Formula & Symmetry & Method & Theoretical band gap E$_g$ [eV] & experiment \\
\hline
2H-plumbous iodide & P$\bar{3}$m1, trigonal & LDA & 2.05 & band gap = 2.3 eV (hexagonal, 300 K, direct) \\
InGaZnO$_4$ (indium gallium zinc oxide) & R3m, rhombohedral & HSE06 & 3.00 & InGaZnO4 (R-3m): band gap = 3.27 eV (powder, optical gap) \\